Calculated properties

Q: What does DFT (PBE) give for orthorhombic CoNi3B2 in #42 (+1.5% biaxial strain in the (001) plane, other dimensions held)?
A: The net moment is 0.16 μB per atom.

Q: What does DFT (PBEsol) give for trigonal Fe2Rh3In in #164 (+1% biaxial strain in the (11-20) plane, other dimensions held)?
A: The net moment is 1.40 μB per atom.

Task: estimate the DFT (PBE) result for FeNiTi2O6 in R3 (+2% biaxial strain in the (0001) plane).
Answer: net moment 0.60 μB per atom

Q: What does r2SCAN meta-GGA give for triclinic V2Cu5O6 in #1?
A: The net moment is 0.23 μB per atom.

Task: estimate the DFT-LDA result for VPtSe4 in P2/m.
Answer: net moment 0.20 μB per atom

Q: What does WC give for MnTe in P63/mmc (-1.2% biaxial strain in the (0001) plane)?
A: The net moment is 0.87 μB per atom.

Q: What does r2SCAN meta-GGA give for orthorhombic CaMn2Ta2O9 in #36?
A: The net moment is 0.57 μB per atom.

Q: What does DFT (PBEsol) give for orthorhombic FeMnB in #46?
A: The net moment is 0.43 μB per atom.

Task: estimate the PBE+U result for orthorhombic Ca2Tl3VO6 in #70.
Answer: net moment 0.00 μB per atom

Q: What does DFT (PBE) give for hexagonal CoCu in #187?
A: The net moment is 0.81 μB per atom.

Q: What does rSCAN give for orthorhombic CsKFe4As4 in #65?
A: The net moment is 0.58 μB per atom.

Task: estimate the r2SCAN meta-GGA result for La2CoNi7Zn2 in P-6m2 (+3% biaxial strain in the (0001) plane, other dimensions held).
Answer: net moment 0.21 μB per atom

Q: What does DFT (PBE) give for cubic MnPb in #198 (remark: not the ground state)?
A: The net moment is 1.79 μB per atom.

Task: estimate the DFT-LDA result for LiNbO3-type MnSnO3 (+2% biaxial strain in the (0001) plane).
Answer: net moment 0.00 μB per atom

Q: What does DFT-LDA give for cubic CoNi in #221?
A: The net moment is 1.11 μB per atom.
When CoNi (alloy, Fm-3m) is measured, the saturation moment per atom is 1.235 μB (magnetic induction).

Task: estimate the optB86b-vdW result for a sheet of CrOBr (-1.5% biaxial strain in its plane).
Answer: net moment 1.00 μB per atom